Simulation summary

With r2SCAN+rVV10, we obtain for RbSnBr3 [R-3] a mean atomic volume of 40.8 A^3/atom.
With HSE06, we obtain for NaNbS2 [R3m] a calculated smallest direct gap of 1.80 eV.
Calculations on NbSiAs [P4/nmm] with rev-vdW-DF2 yield a calculated band-gap energy of 0.00 eV. In experiments on it, the band gap is 0 eV (a metal, no gap).
Calculations on Nb4C3S [P3m1] with r2SCAN yield a formation energy per atom of -0.78 eV per atom.
With r2SCAN, we obtain for perovskite RhTbO3 (remark: 4f levels left out) a calculated band-gap energy of 1.16 eV.
Calculations on TiGa3ZnN5 [C2221] with r2SCAN yield a magnetization M of 0.00 Bohr magnetons per atom.
With r2SCAN+D4, we obtain for Bi4BrCl3 [Cm] a calculated band-gap energy of 0.82 eV.
With r2SCAN, we obtain for berndtite (tin(IV) sulfide) [P-3m1] a formation energy per atom of -0.49 eV per atom. Experiment gives it a formation enthalpy of -153.6 kJ/mol, or -0.5307 eV/atom (298 K).
Calculations on lithium antimonate [R3c] with an optimally tuned hybrid with spin-orbit coupling yield a calculated band-gap energy of 4.61 eV.
With r2SCAN+rVV10, we obtain for La3Sn [Pm-3n] a mean atomic volume of 33.0 A^3/atom. In experiments on La3Sn (Pm-3m), the volume is 33.65 Å³/atom (diffraction).
Calculations on InHgMg [I4mm] (wavelength: 260, thickness: 10) with r2SCAN, from the optical spectrum yield a conduction-electron plasma energy of 7.50 eV.
Calculations on AuTi2N MAX phase with r2SCAN+rVV10 yield a magnetization M of 0.00 Bohr magnetons per atom.
Calculations on Ga7Ge2Sb9H2 [Amm2] with r2SCAN yield a ρ_calc of 5.18 g/cm3, a formation energy with respect to competing phases of 51 meV atom⁻¹ and an E_coh of 2.87 eV per atom.
With r2SCAN+rVV10, we obtain for lutetium arsenate [I41/a] a magnetization M of 0.00 Bohr magnetons per atom.
With HSE06, we obtain for GaCuNa2P2 [Pmmn] a calculated band-gap energy of 0.83 eV.
Calculations on Ba3B2Se6 [R-3c] with HSE06 yield a calculated smallest direct gap of 3.42 eV.
Calculations on K2Nb4O11 [R3c] (window: 120 400) with r2SCAN (remark: with a line 84% as strong at 151 cm⁻¹) yield a dominant Raman peak position (120–400 cm⁻¹ window) of 190 cm-1.
Calculations on sodium peroxide [I41/a] with r2SCAN+rVV10 yield a calculated band-gap energy of 2.70 eV.
With r2SCAN, we obtain for yttrium oxyselenide [P-3m1] (remark: without LO-TO splitting) a highest optical phonon frequency at Γ of 464 cm-1.
Calculations on As3O3Br3 [P31m] with r2SCAN+D4 yield a formation energy per atom of -0.86 eV per atom.
With r2SCAN+rVV10, we obtain for TlFeO2 [I-42d] a DOS effective mass of electrons mde of 2.97 m₀, a lightest principal electron mass of 0.65 m₀, a m*e along the heaviest axis of 3.22 m₀, a vertical energy gap from the conduction band edge to the next band up of 0.46 eV, a hole DOS mass of 5.43 m₀ and a hole effective mass in the lightest direction of 1.36 m₀.
Calculations on Hg2Ag2BaO4 [P4/nbm] with r2SCAN yield a mean atomic volume of 18.3 A^3/atom. Experiment gives Hg2Ag2BaO4 (P4/nbm) a volume of 18.11 Å³/atom (diffraction).
Calculations on NaN3 [R-3m] with r2SCAN+rVV10 yield a low-frequency dielectric constant of 4.4. Experiment gives NaN3 (R-3m) a static permittivity of 6.4.
Calculations on OsRe2Si2 [I4/mmm] with r2SCAN yield a r2SCAN logarithmically averaged phonon energy ħω_log of 20.6 meV, a clean-limit London penetration depth (r2SCAN) of 47 nm, a r2SCAN superconducting coherence length in the clean limit of 1491 nm and a λ⟨ω²⟩ (r2SCAN) of 242 meV².